formula & space group & system & experiment & functional & result \\
\hline
HfTaOs₂ & Fm3̄m & (2 1 1) slab & - & r²SCAN+rVV10 & surface energy 2.87 J/m² \\
Sr₃Nb₂O₇ & I4/mmm & (1 0 3) slab & - & r2SCAN & surface energy 1.11 J/m² \\
HfTi2Sn3B2O9N2 & P312 & - & - & r2SCAN & shear modulus 23 GPa \\
Ti₁₀Mo₇Al₄₇ & Pmmm & - & - & r2SCAN & energy of formation -0.39 eV per atom \\
NaAgSiS3 & Cc & - & - & r²SCAN+rVV10 & density 3.17 g/cm³; cohesive energy 3.85 eV/atom \\
Pa₂Ta₄Al₇ & R3̄m & - & - & r2SCAN & energy of formation -0.30 eV per atom \\
YFe₂Si₃ & P3̄m1 & - & - & r2SCAN & energy of formation -0.44 eV per atom \\
pseudowollastonite-type strontium germanate & - & - & band gap 5.2 eV (optical transmission) & G0W0 with spin-orbit coupling & computed band gap 6.43 eV \\
RbHfTi₂N₄ & P2₁/m & - & - & r2SCAN & net moment 0.00 μB per atom \\
magnesium metavanadate & Pbcn & - & MgV2O6 (C2/m): volume 11.28 Å³/atom (diffraction) & r²SCAN+U & volume 13.3 Å³ per atom \\
CaPtSiO₅ & Pbam & - & - & HSE06 & computed least direct gap 3.28 eV \\
InGa₂AlO₆ & C2/m & - & - & r2SCAN & volume 11.1 Å³ per atom \\
Ag₁₁Sb & C2/m & (0 0 1) slab, slab: large & - & r2SCAN & adsorption energy of Cl by r2SCAN -0.34 eV; adsorption energy of CH3 by r2SCAN 0.97 eV; adsorption energy of Cl less that of CH3 by r2SCAN -1.31 eV \\
melilite-type Pb₂ZnSi₂O₇ & - & - & - & HSE06 & computed least direct gap 4.17 eV \\
SrPbIn₂Ge₈N₁₄ & P3 & - & - & a fit to the RPA's screening (on r²SCAN's bands) & inverse range of the screening 1.39 Å⁻¹ \\
ScWB₂ & Cmcm & - & - & r2SCAN & bulk modulus 195 GPa \\